First-principles data

Cu2Ba4O3S3 [No. 8] by GGA-PBE → volume 22.3 Å³/atom
Sn2Ag3Co3 [No. 25], ε_biax = -2% in the (100) plane by PET-OMat-S (machine-learned potential) → volume 16.0 Å³/atom
AlCo [No. 198] by GGA-PBE → volume 12.1 Å³/atom
Gd2CF2 [P-3m1] by GGA-PBEsol → volume 15.1 Å³/atom
SnSSe [No. 10] by LDA → volume 23.2 Å³/atom
WNbS2Se2 [P3m1], +1.6% biaxial strain in the (0001) plane by GFN1-xTB (tight binding) → volume 18.0 Å³/atom
FeSc6Te2 [No. 189] by GGA-PBEsol → volume 20.9 Å³/atom
GeSn2N4 [No. 11] by PET-OMAD-S+D3(BJ) (machine-learned potential) → volume 14.9 Å³/atom
Re2YSiC [No. 63], uniaxial strain ε = +0.5% along [001] by SevenNet-0 (machine-learned potential) → volume 15.8 Å³/atom
Zn2Ca [No. 74], under 2 GPa pressure by GGA-PBEsol → volume 19.4 Å³/atom
Mo3W2TaN6 [No. 156], ε_biax = +1.5% in the (11-20) plane by GGA-PBE → volume 12.2 Å³/atom
Bi3SbTe6 [No. 160] by MACE-MPA-0+D3(BJ) (machine-learned potential) → volume 33.3 Å³/atom
Ga4PN3 [No. 215] by revPBE+D3(BJ) → volume 13.5 Å³/atom
BiSbSe3 [Cm] by PBE+D3(BJ) → volume 27.3 Å³/atom
β-quartz SiO2, ε_biax = -3% in the (0001) plane by non-SCC DFTB (tight binding) → volume 12.7 Å³/atom; vs observed: unstrained SiO2 (P6222): volume = 13.23 Å³/atom (diffraction)
Y2O3 [No. 60] by LAK → volume 14.5 Å³/atom; vs observed: Y2O3 (Ia-3): volume = 15.07 Å³/atom (298 K, diffraction)